crystal & symmetry & case & functional & remark & result & measured \\
\hline
Ce3Cm5N8 & R-3m, no. 166 & - & r²SCAN & - & sizes of spin moments (with spin-orbit coupling, Ce) 0.48 μB; sizes of spin moments (with spin-orbit coupling, Cm) 6.31 μB & - \\
SrLaRh4 & F-43m & - & r²SCAN & - & shear modulus 44.3 GPa; Young's modulus 120 GPa; Poisson ratio 0.35; density 9.38 g/cm³; hydrostatic bulk modulus 132 GPa; universal anisotropy index 0.20 & - \\
Hf2V3Al & R-3m, no. 166 & - & r²SCAN & - & shear modulus 54.1 GPa; Young's modulus 140 GPa; Poisson ratio 0.29; density 8.74 g/cm³; hydrostatic bulk modulus 111 GPa; universal anisotropy index 0.66 & - \\
CaTi2Ir2 & I4/mmm, no. 139 & - & r²SCAN & - & volume 19.4 Å³/atom & - \\
Fe3Co & P4/mmm & - & r²SCAN & - & net magnetic moment 2.44 μB/atom & Fe0.75Co0.25 (alloy, Im-3m): saturation moment per atom = 2.45 μB (magnetization) \\
Tl3Pu3TiS8 & R-3m, no. 166 & - & r²SCAN+rVV10 & - & mean electron effective mass 0.56 m_e & - \\
C15H13N5O2 & Pc, no. 7 & - & r²SCAN + SOC & - & r2SCAN gap with the coupling 2.76 eV & - \\
Sr2Ag3Au & Fmmm, no. 69 & - & r²SCAN & - & states at the Fermi level 0.34 per eV per atom & - \\
Ho(SO4)F & Pnma, no. 62 & - & r²SCAN & 4f levels left out & energy above hull 0.0 meV/atom; density 5.14 g/cm³ & - \\
CsV(SO4)2 & R-3, no. 148 & - & r²SCAN+U & - & hole mass (in the ab plane) 3.8 m_e & - \\
Cs2Ni2RhS4 & Fmmm & - & r²SCAN+rVV10 & - & nearest neighbours (Ni–S) 2.21 Å; nearest neighbours (Rh–S) 2.33 Å; nearest neighbours (Cs–S) 3.41 Å & - \\
Cr5Rh & Cmmm, no. 65 & - & r²SCAN & - & field gradient Vzz (Rh) 2.24 ×10²¹ V/m²; field gradient's asymmetry (Rh) 0.15 & - \\
ZnV2O(PO4)2 & Pnma, no. 62 & - & r²SCAN+U & - & electron mass (along b) 2.0 m_e & - \\
ScAg4In & F-43m & - & r²SCAN & - & formation energy -0.14 eV/atom & - \\
TlCoAsCl6 & P312, no. 149 & - & r²SCAN+U+rVV10 & - & electron density of states mass 10 m_e; effective density of conduction states at 300 K 8.2e+20 per cm³; distance to the next conduction band of its spin 0.51 eV; distance to the conduction bottom of the other spin 0.66 eV; hole mass 1.7 m_e; hole density of states mass 1.1 m_e & - \\
LaPd4Se2 & P42/mnm, no. 136 & - & r²SCAN & - & interband ε2 (0.5 eV) 15; interband ε2 (0.75 eV) 13; interband ε2 (1 eV) 13; interband ε2 (1.25 eV) 21; interband ε2 (1.5 eV) 28; interband ε2 (2 eV) 18 & - \\
RbYbS2 & R-3m & - & HSE06 & - & theoretical band gap 2.25 eV & - \\
ScZr4Ru & C2/m & - & r²SCAN & - & bulk modulus 101 GPa & - \\
Sc3PtAl3Sn2 & P-62m & - & r²SCAN & - & elastic constant (C11) 150 GPa; elastic constant (C12) 63.2 GPa; elastic constant (C13) 63.9 GPa; elastic constant (C33) 185 GPa; elastic constant (C44) 73.6 GPa & - \\
Zr3Ir2Pd & Cmmm, no. 65 & - & r²SCAN & - & interband ε2 (3 eV) 11; interband ε2 (5 eV) 12 & - \\
Ba3Mg4Si4 & Immm, no. 71 & - & r²SCAN & - & volume 26.0 Å³/atom & - \\
Pt12Ga3Si & P4/mmm, no. 123 & - & r²SCAN & - & mean interband ε2 from 800 to 2500 nm 22 & - \\
ErCo(CN)6·4H2O & Cmcm, no. 63 & - & r²SCAN+rVV10 & - & formation energy -0.60 eV/atom & - \\
LaTiIr2Al & I-4m2, no. 119 & 193Ir Mössbauer spectrum & r²SCAN & - & isomer shift against Ir metal (Ir) 2.21 mm/s & - \\